Computed values

r²SCAN predicts that AgIn (P-6m2) has a volume of 20.6 Å³/atom.
PET-OMat-S (machine-learned potential) predicts that TiTaAlC (P-3m1) (biaxially strained by -1.5% in the (0001) plane) has a volume of 14.0 Å³/atom.
PET-MAD-S 1.6 (machine-learned potential) gives In2GaNSb2 (P3m1) a volume of 25.9 Å³/atom.
PBE+U predicts that Ba2CoTl2O6 (Cm) has a volume of 16.6 Å³/atom.
MACE-MPA-0+D3(BJ) (machine-learned potential) gives InGa3PAs3 (Pm) a volume of 23.6 Å³/atom.
PET-MAD-S 1.6 (machine-learned potential) predicts that Ge2Si (C2/m) (biaxially strained by -0.5% in the (001) plane) has a volume of 21.7 Å³/atom.
Experiment gives Bi2Se3 (R-3m) a volume of 28.38 Å³/atom (diffraction). PBEsol+D3(BJ) predicts that rhombohedral Bi2Se3 (R-3m) has a volume of 27.4 Å³/atom.
Experimentally, InSb (F-43m) at ambient pressure has a volume of 33.98 Å³/atom (diffraction). GGA-PBEsol gives wurtzite InSb (at p = 0.5 GPa) a volume of 33.9 Å³/atom.
PET-MAD-S 1.6 (machine-learned potential) gives HfP2S6 (Fdd2) a volume of 27.5 Å³/atom.
GGA-PBEsol gives Ba4P2FCl (C2/m) (biaxially strained by -0.5% in the (010) plane) a volume of 31.4 Å³/atom.
r²SCAN gives HfZr4TiN6 (Cm) (biaxially strained by -3.6% in the (100) plane) a volume of 11.1 Å³/atom.
SevenNet-0 (machine-learned potential) gives ZrSi5C6 (P3m1) a volume of 11.4 Å³/atom.
GFN1-xTB (tight binding) predicts that ordered Sn0.3Ge0.3Si0.4 (Imm2) (biaxially strained by +1.2% in the (100) plane) has a volume of 25.9 Å³/atom.
GGA-PBE gives Hg4S2SeTe (P3m1) (P3m1 chemical order, 40% hetero-pairs) a volume of 30.3 Å³/atom.
Experimentally, ZrH2 (I4/mmm) has a volume of 9.13 Å³/atom (diffraction). SevenNet-l3i5 (machine-learned potential) predicts that ε-ZrH2 (I4/mmm) has a volume of 9.3 Å³/atom.
Experimentally, CsI (Pm-3m) has a volume of 47.62 Å³/atom (diffraction). SCAN predicts that CsCl-type CsI has a volume of 48.7 Å³/atom.
PET-OMat-S (machine-learned potential) predicts that Hf2Nb2N3 (R3m) has a volume of 12.8 Å³/atom.
GGA-PBE gives Pb2HfTiO6 (I4/m) a volume of 13.3 Å³/atom.
DFT-LDA predicts that Mg2AgCd (Fm-3m) has a volume of 18.2 Å³/atom.
PET-OMat-S (machine-learned potential) predicts that Ba2ZrTiO6 (P4/mmm) has a volume of 14.2 Å³/atom.
PBE+D3(BJ) gives InAl2P3 (P3m1) (at p = 8 GPa) a volume of 20.2 Å³/atom.
As measured, Al2Cu (I4/mcm) has a volume of 14.96 Å³/atom (diffraction). MACE-MPA-0 (machine-learned potential) gives fluorite-type Al2Cu (I4/mmm before relaxation) a volume of 16.2 Å³/atom.
GGA-PBEsol gives Ta3V3GaGe (R3) a volume of 15.0 Å³/atom.
EAM (force field) gives Co2NiCu (Cm) a volume of 11.3 Å³/atom.
Experimentally, unstrained Cs2NaFeF6 (Fm-3m) has a volume of 16.68 Å³/atom (diffraction). GGA-PBEsol predicts that Cs2NaFeF6 (Fm-3m) (-1.5% biaxial strain in the (001) plane) has a volume of 16.2 Å³/atom.
GGA-PBE gives ordered Ge0.75Si0.25O2 (P2/m) a volume of 9.3 Å³/atom.
PET-OMAD-S (machine-learned potential) predicts that InAlAsP (Pmm2) has a volume of 24.0 Å³/atom.
SevenNet-0 (machine-learned potential) predicts that Cu3PdN (Pm-3m) has a volume of 11.7 Å³/atom.
GGA-PBE gives Ir3Ni3GeSi2 (P-6) (biaxially strained by -0.75% in the (0001) plane) a volume of 12.7 Å³/atom.
PET-OMat-S (machine-learned potential) predicts that V2Se8I (I422) has a volume of 27.4 Å³/atom.
rVV10 predicts that SnZnO2 (P4mm) has a volume of 17.4 Å³/atom.
In experiments on Pt (Fm-3m) at ambient pressure, the volume is 15.09 Å³/atom (diffraction). GGA-PBEsol gives Pt (at p = 12 GPa) a volume of 14.5 Å³/atom.